Simulation summary

L21 LuAu2In by PBE => lattice parameter a 6.931 Å; vs expt.: a = 6.822 Å
CrNb3S6 in P6322 by PBEsol => lattice parameter a 5.711 Å, c 11.89 Å; vs expt.: a = 5.741, c = 12.101 Å (hexagonal Nb3CoS6 type, powder x-ray diffraction)